1. Cs3RbV2F12 (P-4m2): PBE+U calculated band gap on the k-point mesh, which may exceed the true gap (0 if below 0.1 eV) 2.08 eV
2. Mg3MnO4 (C2/m): PBEsol total magnetic moment per atom 0.0 μB/atom
3. SrTiO3 (P3m1): PBE volume 13 Å³/atom; vs experimental value: SrTiO3 (Pm-3m): volume = 11.85 Å³/atom (diffraction)
4. VMoS3Se (P3m1): r2SCAN+rVV10 (remark: doubtful: it includes the strain energy of another functional's geometry) formation energy per atom -1.0 eV per atom
5. GeSi2 (Imma): PBE calculated bandgap 0.5 eV
6. AuGaBr4 (C2/m): r2SCAN calculated bandgap 1.9 eV
7. NiGe (P213): PBEsol DOS near E_F (about ±0.2 eV) 0.398 states/eV per atom
8. ZrTi3O8 (Pmmm): r2SCAN formation energy per atom -3.4 eV per atom